Computed values

wolframite-type magnesium tungsten oxide [P2/c, #13], (001) biaxial strain, ε = -2% / DFT (PBEsol) / energy relative to the unstrained cell 7.345 meV/atom / mean in-plane stress, positive in tension -5.575 GPa
Ag2Cl6SnSr [R3, #146] / HSE06 hybrid DFT / elastic Debye temperature 141.3 K
Pb3Sn2Se4Te [R3m] / HSE06 hybrid DFT (remark: doubtful: the cell's symmetry or starting geometry may have kept it from a lower structure) / calculated band gap 0.48 eV
PbSi2Sn3 [Imm2, #44] / optB88-vdW / density of states within about 0.2 eV of the Fermi level 0.116 states/eV per atom
Ti3Pt2Si [P4/mmm] / r2SCAN meta-GGA / density 10.43 g/cm³ / mean distance to the nearest neighbour 2.719 Å / lattice constant a 2.795 Å / lattice constant c 11.45 Å / mean distance from the Si site to its 12 nearest neighbours 2.724 Å
GaSSb3Te5 [R3m, #160], at 1 GPa / r2SCAN+rVV10 (remark: without LO-TO splitting) / highest zone-center phonon 222 cm⁻¹
IrAsO4 [I41md] / WC / density of states within about 0.4 eV of the Fermi level 0.336 states/eV per atom / largest spin moment on one atom 0.000 μB
ordered Sn0.125Si0.875 [Amm2, #38] / PET-MAD-S 1.6 (machine-learned potential) / volume 21.8 Å³ per atom
ordered Mg0.8Hg0.2Te [R3m, #160] / MACE-MPA-0 (machine-learned potential) / formation energy -0.75 eV per atom
MgNi2Si2Y [P-3m1, #164] / DFT-LDA / formation energy -0.71 eV per atom
Ba2BiO6Ta [R-3, #148] / HSEsol+SOC / calculated band gap 2.92 eV; vs measured: Ba2BiO6Ta (R-3): band gap = 3.2 eV (film, 40 nm, optical absorption)
Pt2ScTi [Pmma, #51] / DFT-LDA / calculated band gap 0.00 eV
GeHf2O8Sn [Cmm2, #35] / HSE06 hybrid DFT / electron effective mass 0.45 electron masses
Sr2SeF2 [I4/mmm] / MS-PBEl / calculated smallest direct gap 3.711 eV
Al4As3In2P3 [P3m1, #156] / r2SCAN meta-GGA / formation energy -0.56 eV per atom
Ti4Ag3Hg [I4/mmm] / r2SCAN meta-GGA / lowest optical phonon at the zone centre (negative if imaginary) 82.29 cm⁻¹
Si7C [P-4m2], -0.5% biaxial strain in the (001) plane / r2SCAN meta-GGA (remark: doubtful: the average over energy may be far from the value at the Fermi level itself, and can even change the other way) / density of states within about 0.2 eV of the Fermi level 0.026 states/eV per atom
ordered Mg0.875Zn0.125 [P-6m2, #187] / r2SCAN meta-GGA / resistivity from phonons at 300 K (in the basal plane) 8.402 μΩ cm / resistivity from phonons at 300 K (along c) 7.329 μΩ cm / electron-phonon coupling constant λ 0.298 / electrons' mean free path at 300 K 16.82 nm
AgCaCuSi2 [I-4m2, #119], at 3 GPa / HISS / lowest optical phonon at the zone centre (negative if imaginary) 116.3 cm⁻¹
AsGa5PSb3 [Imm2, #44] / PET-OMAD-S (machine-learned potential) / volume 25.5 Å³ per atom
Co3CuPt2 [P2/m, #10] / TASK / density of states within about 0.2 eV of the Fermi level 0.789 states/eV per atom / spin polarisation near the Fermi level -72.49 % / largest spin moment on one atom 2.134 μB
PdPtSn2S8 [P-1], +3.6% biaxial strain in the (100) plane, other dimensions held / r2SCAN+D3(BJ) / energy relative to the unstrained cell 31.41 meV/atom / mean in-plane stress, positive in tension 6.271 GPa
IrV3Zr2 [R-3m, #166] / rSCAN / density of states within about 0.2 eV of the Fermi level 0.560 states/eV per atom
MgSb4Si2Sn [I-4, #82] / HSE06 hybrid DFT (remark: doubtful: it includes the strain energy of another functional's geometry) / formation energy 0.14 eV per atom
rock-salt scandium mononitride [Fm-3m, #225], (110) biaxial strain, ε = +1.5% / LAK / volume 12.0 Å³ per atom; vs measured: unstrained ScN (Fm-3m): volume = 11.46 Å³/atom (diffraction)
Au2MgSrZn2 [P-3m1, #164] / DFT (PBEsol) (remark: doubtful) / resistivity from phonons at 300 K (along c) 28.93 μΩ cm
K2TeS2 [Cmc21], on the lattice of Rb2TeS2 / r2SCAN meta-GGA / lowest optical phonon at the zone centre (negative if imaginary) 39.45 cm⁻¹
AlAu2BaGa [I-4m2, #119] / PET-OMat-S (machine-learned potential) / formation energy -0.58 eV per atom
HfSbTi [I4/mmm, #139], same cell size and shape as TiTaSb / PET-MAD-S 1.6 (machine-learned potential) (remark: without LO-TO splitting) / highest zone-center phonon 240 cm⁻¹
SnGe3S2Se2 [R3m] / DFT (PBEsol) / lowest optical phonon at the zone centre (negative if imaginary) 51.25 cm⁻¹
ordered W0.5Mo0.5Pt [Pmm2, #25] / EAM (force field) / lowest optical phonon at the zone centre (negative if imaginary) 10.13 cm⁻¹
Al4AsB2N4P [Cm, #8] / TASK / calculated smallest direct gap 1.798 eV